DFT results

orthorhombic HfNbV2C4 (Cmmm); r²SCAN; calculated bandgap energy 0.0 eV
trigonal Co2Ga3 (P-3m1); HSE06; K0 159 GPa
orthorhombic Nb2NiSi2 (Immm); r²SCAN; density of states N(E) averaged over approximately EF ± 0.2 eV 0.263 states/eV per atom; direction-averaged Drude plasma frequency 2.672 eV; ⟨ρλ⟩ (orientational average) 29.37 10⁻¹⁶ Ω m²
hexagonal CuYSn (P63mc); LDA; density of states N(E) averaged over approximately EF ± 0.2 eV 0.154 states/eV per atom
rhombohedral Ba2OsBiO6 (R-3), under an applied pressure of 3 GPa; r²SCAN (remark: not the ground state; without LO-TO splitting); highest phonon wavenumber at q = 0 (without LO–TO splitting) 752 cm^-1
TaNb3Co4Ge4 (P-43m); PBEsol+DMFT; largest long-lived d-shell local moment in the paramagnetic state 0.042 Bohr magnetons; largest instantaneous d-shell magnetic moment 1.717 Bohr magnetons
tetragonal NbSiP (P4/nmm); GGA-PBEsol; E_form -0.8 eV per atom
tetragonal Sr2FeO2F2 (I4/mmm); HSE06 (remark: doubtful); calculated bandgap energy 2.0 eV
tetragonal HfTiIn (P4/nmm); r2SCAN+SOC; density of states N(E) averaged over approximately EF ± 0.2 eV 0.887 states/eV per atom
wurtzite CdS (P63mc), ε_[11-20] = +1%, uniaxial; vdW-DF-C09; E_strain 0.309 meV/atom; uniaxial stress σ (positive in tension) 0.423 GPa
Cs2CaMgF6 (Fm-3m); r2SCAN+D3(BJ); volume per atom 16 Å3/atom
tetragonal CsMg2Cd2P3 (P4mm); r²SCAN; calculated bandgap energy 1.6 eV
monoclinic V10CrMo (C2/m); LDA (remark: doubtful: it includes the strain energy of another functional's geometry); energy relative to the composition-weighted average of V5Cr and V5Mo in their Cmmm forms 5.210 meV/atom
triclinic AlSeCl7 (P1), under an applied pressure of 2 GPa; r2SCAN0; calculated lowest direct band-gap energy E_dir 5.055 eV
LiScTe2 (P3m1); GGA-PBEsol; softest optical mode frequency at q = 0 (negative if unstable) 79.53 cm^-1
FeSi-type RuSi (P213); SOGGA11; volume per atom 13 Å3/atom
tetragonal HfNb2N (P4/nmm), +3% (001) biaxial strain; GGA-PBEsol; softest optical mode frequency at q = 0 (negative if unstable) 76.03 cm^-1
tetragonal Zr4NiPd (I422); GGA-PBEsol; E_form -0.4 eV per atom
KLiRbIrH6 (F-43m); GGA-PBEsol; softest optical mode frequency at q = 0 (negative if unstable) -344.9 cm^-1; orientationally averaged electronic relative permittivity εr,∞ 3.714; zero-frequency electronic refractive index (directional average) 1.927; double refraction (ne − no) 0.000
tetragonal Sc2TiZn (P4/mmm); GGA-PBEsol; E_form -0.1 eV per atom
B2 TiRu (Pm-3m), +2.25% shear strain between [001] and [110]; vdW-DF2; softest optical mode frequency at q = 0 (negative if unstable) 193.5 cm^-1
W3MoN4 (P3m1); LDA (VWN); density of states N(E) averaged over approximately EF ± 0.2 eV 0.623 states/eV per atom
1T-GeI2, +1.5% equibiaxial strain in (0001), other strain components zero; HSE06; calculated lowest direct band-gap energy E_dir 2.646 eV; vs measured: unstrained GeI2 (P-3m1): band gap = 2.59 eV (optical measurement)
rhombohedral Al2RuGa3 (R-3m); PET-OMat-S (machine-learned potential); softest optical mode frequency at q = 0 (negative if unstable) -82.36 cm^-1